Computed values

| crystal | space group | system | functional | remark | volume per atom [Å3/atom] | lab value |
|---|---|---|---|---|---|---|
| NaO2Tb | No. 141 | biaxially strained by +1% in the (001) plane | GGA-PBEsol | - | 13.7 | - |
| InSbSe | Pm | - | SCAN+rVV10 | - | 33.2 | - |
| CGeSiSn | No. 9 | at 10 GPa | GGA-PBEsol | - | 16.4 | - |
| SrAuSi | I-4m2 | - | HSE | - | 24.6 | - |
| CaGeRh3Sn | No. 187 | - | HSE | - | 18.4 | - |
| AgAuTi4 | No. 123 | - | r2SCAN+SOC | - | 17.0 | - |
| half-Heusler FeSbTa | - | biaxially strained by +2.4% in the (111) plane | PET-OMat-S (machine-learned potential) | - | 18.0 | - |
| In4N3Sb | No. 160 | - | GFN1-xTB (tight binding) | doubtful: this method may have relaxed the cell to another structure than the given one | 18.5 | - |
| AsSiTe2Zr2 | No. 115 | - | HSE06+D3(BJ) | - | 21.0 | - |
| Ti6Ga2C | Fm-3m | - | GGA-PBEsol | - | 14.8 | - |
| CoNiZr2 | No. 11 | - | r2SCAN+rVV10 | - | 16.1 | - |
| Cu2HgTiS4 | I-42m | - | PET-MAD-S 1.6 (machine-learned potential) | - | 20.2 | - |
| Cl4HgPb2 | No. 12 | - | r²SCAN | - | 36.4 | - |
| platinum(II) sulfate | No. 82 | - | GGA-PBEsol | - | 12.2 | - |
| barium telluride | No. 221 | biaxially strained by -1.5% in the (001) plane | GGA-PBEsol | - | 35.3 | unstrained BaTe (Fm-3m): volume = 42.62 Å³/atom (diffraction) |
| Ca2O8SnTi2 | No. 12 | - | r²SCAN | - | 12.9 | - |
| scandium niobate | No. 12 | - | MACE-MPA-0 (machine-learned potential) | - | 14.2 | - |
| Al6Co3NiTi2 | No. 107 | - | GGA-PBEsol | - | 12.8 | - |
| Ba6Ge3PbSn2 | No. 5 | - | GGA-PBEsol | - | 35.3 | - |
| Cu2S3Si | No. 36 | uniaxial strain ε = +2% along [100] | GGA-PBEsol | - | 17.2 | - |
| Al4AsPSb2 | No. 115 | - | GGA-PBEsol | - | 25.2 | - |
| As3Ge2HgMgP | No. 1 | - | HSE | - | 24.2 | - |
| Ir2NiPt | No. 119 | biaxially strained by +0.75% in the (001) plane | GGA-PBEsol | - | 13.5 | - |
| Ca3Se4Sn | No. 123 | at 1 GPa | GGA-PBEsol | - | 25.2 | - |
| B4Mo3Ti | No. 25 | - | GGA-PBEsol | - | 10.1 | - |
| TiC | P-6m2 | - | r²SCAN | - | 10.7 | TiC (Fm-3m): volume = 10.13 Å³/atom (diffraction) |
| RbKPdBr4 | Pmmm | - | GGA-PBEsol | - | 34.7 | - |
| Li3RhO4 | Cmmm | - | HSE | - | 8.7 | - |
| monocalcium aluminate | No. 11 | biaxially strained by +1.6% in the (001) plane | SevenNet-0 (machine-learned potential) | - | 10.9 | unstrained CaAl2O4 (P21/c): volume = 12.76 Å³/atom (diffraction) |
| Zr2P | P4/nmm | - | MACE-MPA-0 (machine-learned potential) | - | 18.1 | - |
| AlGaIn2Se4 | No. 8 | - | HSE | - | 28.3 | - |
| Ba2O5Y2 | No. 12 | - | r²SCAN | - | 17.4 | - |